Computed values

PBEsol run on Li4AgCl5 [I4/mmm] finished: computed min. direct gap = 3.680 eV
LDA run on bcc Fe [Im-3m] finished: magnetic moment = 1.95 Bohr magnetons per atom; vs experiment: saturation moment per atom 2.219 μB (bcc)
WC run on rock-salt CsBr [Fm-3m] finished: V/N = 47.0 A^3/atom
PET-OMat-S (machine-learned potential) run on ordered Sn0.5Si0.5O2 [Pmn21], -1% (001) biaxial strain finished: strain-induced change in total energy = 2.223 meV atom⁻¹, average in-plane stress (tensile positive) = -3.488 GPa
HSE06 run on CoZnO2 [P3m1], P3m1 chemical order, 33% hetero-pairs finished: magnetic moment = 0.75 Bohr magnetons per atom
PET-OMAD-S (machine-learned potential) run on MgZn2Se3 [Immm] finished: Hill shear modulus = 38.11 GPa, VRH Young's modulus = 97.54 GPa
GFN1-xTB (tight binding) run on PbSi9 [R3m], at 6 GPa finished: V/N = 22.1 A^3/atom
PET-OMAD-S (machine-learned potential) run on Rb2PtCl4 [P4/mmm] finished: min. optical phonon freq. at Γ (imag. as negative) = 62.83 cm^-1
PBEsol run on Sc2MnSiN4 [P-6m2] finished: mass density = 4.178 g/cm3, average nearest-neighbor distance = 1.968 Å, lattice parameter along the a axis = 3.519 Å, lattice constant c = 8.484 Å, mean Mn-site bond distance (CN = 3) = 2.032 Å
SevenNet-l3i5 (machine-learned potential) run on GeSi2 [Imm2] finished: formation energy from the elements = 0.01 eV per atom
PBEsol run on CoPd [R-3m], -1% uniaxial strain along [0001] finished: lattice parameter along the a axis = 2.644 Å, lattice constant c = 12.55 Å, mass density = 10.84 g/cm3, average nearest-neighbor distance = 2.590 Å, shortest Pd–neighbor distance in the first coordination shell = 2.590 Å, maximum distance from Pd to its first-shell neighbors = 2.644 Å
r²SCAN run on B1 HfC, -1.6% (001) biaxial strain finished: density of states N(E) averaged over approximately E_F ± 0.2 eV = 0.130 states/eV per atom
PBEsol run on TlPbClI2 [P4/mmm], at 4.5 GPa finished: relative change in volume ΔV/V_0 = -14.07 %
RPBE run on PtZrTiS6, nanosheet, biaxial strain ε_∥ = +3% finished: valence band maximum below the vacuum level = 6.31 eV
BLYP run on CuAuO2 [R-3m] (remark: doubtful: the run may have ended in a false, metastable or unconverged electronic or spin state) finished: magnetic moment = 0.00 Bohr magnetons per atom
PBE run on Pd3CoSe2Te2 [P3m1], +2.4% (0001) biaxial strain finished: V/N = 19.8 A^3/atom
PET-OMat-S (machine-learned potential) run on CrFeAl2Ge2 [P-4m2], +2% (100) biaxial strain finished: V/N = 15.4 A^3/atom
LDA run on TiHf2NbO8 [Cmm2], [001]–[100] shear strain: +1.5% finished: magnetic moment = 0.07 Bohr magnetons per atom
PBE run on zinc-blende InP [F-43m] finished: Hill shear modulus = 30.98 GPa, VRH Young's modulus = 79.14 GPa, c11 = 86.47 GPa, c12 = 45.62 GPa, c44 = 40.96 GPa; vs experiment: shear modulus 36.5 GPa (zincblende, isotropic polycrystal average), Young's modulus 89 GPa, C11 101.1 GPa (298 K), C12 56.1 GPa, C44 46 GPa (cubic ZnS structure)
HSE06@PBE run on As2Se3, nanosheet finished: electron affinity χ = 3.46 eV
rVV10 run on ordered GeTe0.5Se0.5 [Pmc21] finished: electron effective mass = 0.21 m₀
PBEsol run on CrNiAs [P-62m] finished: lattice parameter along the a axis = 6.090 Å, lattice constant c = 3.587 Å, mass density = 8.026 g/cm3, average nearest-neighbor distance = 2.375 Å, shortest Ni–neighbor distance in the first coordination shell = 2.313 Å, maximum distance from Ni to its first-shell neighbors = 2.815 Å; vs experiment: a = 6.113, c = 3.659 Å (298 K, powder X-ray diffraction)
AM05 run on MoN [P63/mmc] finished: density of states N(E) averaged over approximately E_F ± 0.2 eV = 0.377 states/eV per atom
PET-OMat-S (machine-learned potential) run on RbLaS2 [R-3m], -1% (0001) biaxial strain (remark: without LO-TO splitting) finished: ω_max(Γ) = 238 cm^-1
Stillinger-Weber (force field) run on Zn7S4Se3 [R3m] finished: Hill shear modulus = 29.84 GPa, VRH Young's modulus = 79.88 GPa, c11 = 126.0 GPa, c12 = 62.54 GPa, c13 = 59.33 GPa, c33 = 128.3 GPa
PBEsol+D3(BJ) run on In2Ga5As7 [Cm], Cm chemical order, 33% hetero-pairs (remark: doubtful: it includes the strain energy of another functional's geometry) finished: total energy with respect to the Cm configuration with 48% unlike-atom pairs = 2.039 meV atom⁻¹
PBEsol run on A15 Mo3Ga finished: V/N = 14.9 A^3/atom; vs experiment: volume 15.05 Å³/atom (45 K, diffraction)
r2SCAN+rVV10 run on YScInN3 [Imm2], [001]–[100] shear strain: +5.4% finished: computed band gap = 1.61 eV
MACE-MPA-0 (machine-learned potential) run on WP2 [Cmc21] finished: V/N = 14.6 A^3/atom; vs experiment: volume 14.64 Å³/atom (diffraction)
MACE-MPA-0 (machine-learned potential) run on Sc2O3 [C2/m] finished: max. Γ phonon freq. (computed cell) = 622.0 cm^-1
PBE+D3(BJ) run on Pd2Te2SeS [P3m1], P3m1 order with 38% unlike pairs finished: mass density = 7.811 g/cm3, average nearest-neighbor distance = 2.584 Å, lattice parameter along the a axis = 3.858 Å, lattice constant c = 19.10 Å
PBE+D3(BJ) run on Hf4S7Se [P3m1] finished: formation energy from the elements = -1.65 eV per atom